Q: What does PET-MAD-S 1.6+D3(BJ) (machine-learned potential) give for Rb2Na2HgP2 (R-3m)?
A: The volume per atom is 32.3 Å3/atom.

Q: What does DFT-PBEsol give for cadmium(II) oxide (Pm-3n)?
A: The volume per atom is 19.8 Å3/atom.
Experiment gives CdO (Fm-3m) a volume of 12.95 Å³/atom (diffraction).

Q: What does DFT-PBEsol give for CsIrS2 (P63/mmc)?
A: The volume per atom is 21.5 Å3/atom.

Task: estimate the HISS result for Nb2Ru (I4/mcm).
Answer: volume per atom 17.0 Å3/atom

Q: What does DFT-PBEsol give for Al7N4Sb3 (R3m)?
A: The volume per atom is 16.3 Å3/atom.

Q: What does DFT-PBEsol give for TiSiC2 (P-4m2) (-2% uniaxial strain along [001])?
A: The volume per atom is 11.5 Å3/atom.

Q: What does DFT-PBEsol give for In4NSb3 (Cm)?
A: The volume per atom is 28.7 Å3/atom.

Task: estimate the DFT-HSE06 result for MgGaAlSeS2Te (P1).
Answer: volume per atom 25.7 Å3/atom